Calculated properties

Calculations on KYSTe in R3m, No. 160 with M06 yield a theoretical direct band gap of 3.276 eV. Calculations on Si5Ge in P3m1, No. 156 with PET-OMat-S (machine-learned potential) yield a volume of 21 Å^3/atom. Calculations on ZrCdAg2Se2Te2 in Fmm2, No. 42 with r²SCAN+rVV10 yield a formation energy from the elements of -0.5 eV/atom. Calculations on Sr2SbBr in P4/mmm, No. 123 with r2SCAN yield a formation energy from the elements of -1.7 eV/atom. With LDA, we obtain for SrC2 in C2/m a volume of 18 Å^3/atom. Measurements on SrC2 (I4/mmm) find a volume of 19.09 Å³/atom (diffraction). Calculations on ScNbC2 in R-3m (on the lattice of TiNbC2) with HSE06 yield a theoretical bandgap energy of 0.0 eV. With r²SCAN+D3(BJ), we obtain for V4Ba5O15 in P-3m1, No. 164 a me* of 1.30 m₀. Calculations on Si2CGe in I-42d, No. 122 ((001) biaxial strain, ε = -1.5%) with r2SCAN yield a volume of 15 Å^3/atom. Calculations on CoAuP in P4/nmm, No. 129 (in the unit cell of RhCoP) with HSE06 yield a theoretical bandgap energy of 0.0 eV. Calculations on ordered In0.5Al1.5NAs in Cm, No. 8 with PBEsol yield a bulk modulus B of 94 GPa. Calculations on GaAl2In3P6 in C2/m, No. 12 with PBEsol yield an electronic density of states near the Fermi level (within about 0.4 eV) of 0.456 states/eV per atom. Calculations on CsBH4 in F-43m with SCAN+rVV10 yield a volume of 16 Å^3/atom. With PET-OMAD-S (machine-learned potential), we obtain for Ru in Fm-3m a Debye characteristic temperature from elastic data of 561.8 K. In experiments on Ru (hexagonal, P63/mmc), the Debye temperature is 600 K (approximate). With DD-r²SCANH+SOC, we obtain for ordered ZnS0.75Se0.25 in P-4m2, No. 115 (at 8 GPa) a theoretical bandgap energy of 3.9 eV. Calculations on Al5GaP5As in Cm, No. 8 with SCAN+rVV10 yield a volume of 21 Å^3/atom. With HSE06, we obtain for LaRhAl4Si2 in P4/mmm a theoretical bandgap energy of 0.0 eV. Calculations on Ti2CuCo in Imm2, No. 44 with PBEsol yield an electronic density of states near the Fermi level (within about 0.2 eV) of 0.916 states/eV per atom, a Fermi-surface average of vF of 2.068 10⁵ m/s, a Voigt–Reuss–Hill shear modulus of 31.98 GPa, a Hill Young's modulus EH of 89.91 GPa, an isotropic Poisson ratio (VRH) of 0.406 and a polycrystalline longitudinal elastic wave velocity vl of 5.441 km/s. With PBEsol, we obtain for BiCdRbBr3Cl3 in P1, No. 1 a Voigt–Reuss–Hill shear modulus of 4.48 GPa, a Hill Young's modulus EH of 11.98 GPa, an isotropic Poisson ratio (VRH) of 0.337, a polycrystalline longitudinal elastic wave velocity vl of 2.148 km/s and a S-wave velocity of the polycrystalline material of 1.065 km/s. With PBEsol+DMFT, we obtain for HfTi2Li3 in P4/mmm a theoretical bandgap energy of 0.0 eV. With r²SCAN+D3(BJ), we obtain for ordered NbZr0.5Ti0.5S2Se2 in C2/m, No. 12 a theoretical bandgap energy of 0.0 eV. Calculations on IrSCl in P3m1, No. 156 with rVV10 yield a volume of 20 Å^3/atom. Calculations on La4Sc2O9 in P3m1 with r2SCAN yield a me* of 1.53 m₀. With LDA, we obtain for BaCu2Ni in R3m (remark: doubtful: it includes the strain energy of another functional's geometry) a formation energy from the elements of 0.0 eV/atom. Calculations on Zn4Cd2S2TeSe3 in C2, No. 5 (in the unit cell of Mg2Zn4S2TeSe3) with r2SCAN yield a mean NN distance of 2.435 Å and an avg. NN distance at the Cd site (4 neighbors) of 2.562 Å.